Calculated properties

Compound	Space group	System	Functional	Remark	Result	experiment
SrCuGe	P-6m2	-	GGA-PBEsol	-	atomic volume 23 Å³ per atom	-
Ga$_{3}$IrSc$_{3}$	No. 12	Hg$_\text{Ga}$ (next to 1 Ga and 3 Ir), 1 in 18	MS0	doubtful: it includes the strain energy of another functional's geometry	energy of substitution 1.1 eV	-
HfSbTe	No. 71	-	r²SCAN	-	atomic volume 25 Å³ per atom	-
ZrPdIn2	P4/mmm	-	HSE	doubtful: it includes the strain energy of another functional's geometry	formation energy per atom -0.6 eV/atom	-
Ba$_{2}$Rh	No. 164	neutral V$_\text{Rh}$ (site 2 of 2), 36-atom cell, Ba-rich	PET-MAD-S 1.6 (machine-learned potential)	-	energy of formation -0.4 eV	-
C$_{3}$NbTa$_{3}$V$_{2}$	No. 8	neutral Vac$_\text{C}$ (next to 2 Nb, 3 Ta and 1 V), 27-atom cell	r²SCAN	-	average DOS within approximately ±0.4 eV of the Fermi level 0.501 states/eV per atom	-
Au$_{2}$InLa$_{3}$Mg$_{3}$	No. 189	-	GGA-PBEsol	-	average DOS within approximately ±0.2 eV of the Fermi level 0.775 states/eV per atom; G$_{H}$ 22.64 GPa; modulus of elasticity (Hill average) 60.11 GPa; single-crystal elastic constant C11 76.39 GPa; single-crystal elastic constant C12 36.75 GPa; single-crystal elastic constant C13 54.79 GPa	-
AlPd$_{8}$	-	film, in (001) orientation,, about 8 Å thick, with In for the outermost Al	r²SCAN	-	vacuum work function 5.0 eV	-
Al$_{7}$Co$_{5}$Ni$_{2}$	No. 2	neutral Al$_\text{Co}$ (site 1 of 3), 28-atom cell	r²SCAN	-	maximum host-atom displacement 0.142 angstrom	-
Al$_{3}$GaInSb$_{5}$ (010) surface	No. 8	4.4 Å film	r²SCAN	-	E$_{vac}$ − E$_{CBM}$ 3.7 eV	-
Ga$_{2}$MnS$_{3}$Te	No. 1	Ti$_\text{Ga}$ (site 1 of 2), 1 in 10	r²SCAN	-	energy of substitution -0.9 eV	-
AgNbZr$_{2}$ (110) surface	No. 123	9.6 Å film	HSE	doubtful	average DOS within approximately ±0.2 eV of the Fermi level 0.879 states/eV per atom	-
SrS2O6	-	sheet	DFT-LDA	-	E$_{vac}$ − E$_{CBM}$ 2.6 eV	-
permingeatite (Cu$_{3}$SbSe$_{4}$)	-	Si$_\text{Cu}$ (site 2 of 2), 1 in 24	r²SCAN+D4+SOC	-	average DOS within approximately ±0.4 eV of the Fermi level 0.381 states/eV per atom	-
AgHfZn$_{14}$	No. 38	neutral V$_\text{Zn}$ (next to 2 Ag, 2 Hf and 7 Zn), 32-atom cell	HSE	-	average DOS within approximately ±0.4 eV of the Fermi level 0.237 states/eV per atom	-
ordered Mg$_{0.625}$Zn$_{0.375}$	No. 12	Au$_\text{Zn}$ (next to 8 Mg and 4 Zn), 1 in 12	LDA (VWN)	doubtful	average DOS within approximately ±0.4 eV of the Fermi level 0.323 states/eV per atom	-
Zr3Ru4Ga	R-3m	Si substituting for Ga, 1 in 4	GGA-PBEsol	-	average DOS within approximately ±0.4 eV of the Fermi level 0.358 states/eV per atom	-
Mg3Sc2Ru	P4/mmm	Li substituting for Mg (next to 12 Mg), 1 in 27	PET-OMat-S (machine-learned potential)	-	energy of substitution -0.1 eV	-
Ca$_{3}$Ir$_{4}$Sn$_{4}$ (100) surface	No. 217	8.0 Å film	SG4	-	average DOS within approximately ±0.2 eV of the Fermi level 0.722 states/eV per atom	-
Al$_{2}$InIr$_{3}$ (110) surface	No. 123	8.4 Å film	r²SCAN+rVV10	-	vacuum work function 5.0 eV	-
wurtzite CdSe	P63mc	-	BEEF-vdW	-	computed maximum gap around the Fermi energy 0.684 eV; computed HOMO-LUMO gap 0.684 eV	band gap = 1.75 eV (298 K)
AlC$_{2}$HfNb$_{2}$	No. 194	Cr$_\text{Nb}$, 25% Cr	HSE	-	average DOS within approximately ±0.4 eV of the Fermi level 0.211 states/eV per atom; spin polarisation near the Fermi level 15.68 %; net spin magnetisation per cell 2.794 Bohr magnetons; max. atomic spin moment m$_{s}$ 2.616 Bohr magnetons	-
Cd$_{4}$S$_{4}$TeZn	No. 8	neutral V$_\text{Cd}$ (site 1 of 4), 30-atom cell, from the pure elements	r²SCAN+SOC	doubtful: it includes the strain energy of another functional's geometry	energy of formation 3.1 eV	-
Heusler NbNi$_{2}$Sn (110) surface	-	13.0 Å film	r²SCAN	-	avg. NN distance r$_{NN}$ 2.546 angstrom; z$_{max}$ − z$_{min}$ of the slab's atomic positions 11.59 angstrom; minimum interatomic distance 2.493 angstrom	-
PdNi	C2/m	-	GGA-PBEsol	-	minimum interatomic distance 2.469 angstrom	-
Ag$_{2}$O$_{4}$SiZn	No. 7	Hg$_\text{Zn}$, 1 in 4	AM05+U	-	computed maximum gap around the Fermi energy 0.405 eV; computed HOMO-LUMO gap 0.405 eV	-
ziesite (Cu$_{2}$O$_{7}$V$_{2}$)	-	-	MACE-MPA-0 (machine-learned potential)	not the ground state	K$_{0}$ 36 GPa	bulk modulus = 53.9 GPa (single crystal, single-crystal X-ray diffraction in helium)
MgO$_{8}$Sc$_{4}$Zn	No. 160	neutral V$_\text{O}$ (next to 3 Sc and 1 Zn), 28-atom cell, from the pure elements	HSE	-	energy of formation 6.0 eV	-
HfN$_{3}$Y$_{2}$	No. 164	-	HSE	doubtful: it includes the strain energy of another functional's geometry	formation energy per atom -1.8 eV/atom	-
PtSi$_{2}$Zr$_{2}$	No. 71	-	DFT-LDA	doubtful: it includes the strain energy of another functional's geometry	formation energy per atom -1.1 eV/atom	-
Al$_{2}$LaY	No. 123	In$_\text{Al}$, 1 in 16	r²SCAN	-	energy of substitution -0.3 eV	-
AgBr$_{2}$I (100) surface	No. 12	14.7 Å film	rMGGAC	-	E$_{vac}$ − E$_{CBM}$ 4.9 eV	-